1. LiVOsPb (F$\bar{4}$3m, #216): PET-MAD-S 1.6 (machine-learned potential) (remark: without LO-TO splitting) highest Γ-point phonon frequency 381 cm-1
2. In$_{3}$As$_{2}$Sb (I$\bar{4}$m2, #119): PBEsol (remark: without LO-TO splitting) highest Γ-point phonon frequency 203 cm-1
3. VW$_{3}$CN$_{3}$ (P$\bar{6}$m2, #187): PBEsol (remark: without LO-TO splitting) highest Γ-point phonon frequency 701 cm-1
4. NiSi (P4/nmm, #129): r2SCAN (remark: without LO-TO splitting) highest Γ-point phonon frequency 423 cm-1 [expt.: NiSi (Pnma): highest zone-centre phonon 398 cm⁻¹ (film, Raman scattering at room temperature)]
5. CaClI (C2/m, #12), P = 2 GPa: rVV10 (remark: without LO-TO splitting) highest Γ-point phonon frequency 253 cm-1
6. Ga$_{2}$Al$_{4}$N$_{3}$As$_{3}$ (Cm, #8), +0.8% [100] uniaxial strain: PBEsol (remark: without LO-TO splitting) highest Γ-point phonon frequency 677 cm-1
7. Mg2Hg2S3Se (R3m), -3% biaxial strain in the (11-20) plane: r2SCAN (remark: without LO-TO splitting) highest Γ-point phonon frequency 373 cm-1
8. Zr$_{4}$PdLi (P4/mmm, #123): PBEsol (remark: without LO-TO splitting) highest Γ-point phonon frequency 370 cm-1